First-principles data

We ran OFR2 on trigonal Pt₃Se₄Te₂ [P3m1, no. 156] and found that its calculated band gap E_g is 0.0 eV.
We ran HISS on CsKCd2P2 [C2/m] and found that its calculated band gap E_g is 1.3 eV.
Experimentally, unstrained AlAs (F-43m) has a band gap of 2.16 eV. When B8 AlAs (-1% uniaxial strain along [0001]) is calculated with WC, the calculated band gap E_g is 0.0 eV.
When trigonal HgCd₅S₄Te₂ [P3m1, no. 156] is calculated with DFT-HSE06, the calculated band gap E_g is 0.4 eV.
Measurements on unstrained TiCs2Br6 (Fm-3m) find an optical gap of 1.9 eV (powder, diffuse reflectance). When cubic TiCs₂Br₆ [Fm3̄m, no. 225] (on the lattice of Cs2ZrBr6) is calculated with DD-r2SCANH, the calculated band gap E_g is 4.1 eV.
We ran MN12-SX on Cd2Zn4S2TeSe3 [C2] and found that its calculated band gap E_g is 1.8 eV.
We ran evGW0@r2SCAN on monoclinic SnSi₇ [Cm, no. 8] (+1.6% biaxial strain in the (001) plane, other dimensions held) and found that its calculated band gap E_g is 0.9 eV.
When orthorhombic In₂TiHf₅ [C222, no. 21] is calculated with DFT-HSE06, the calculated band gap E_g is 0.0 eV.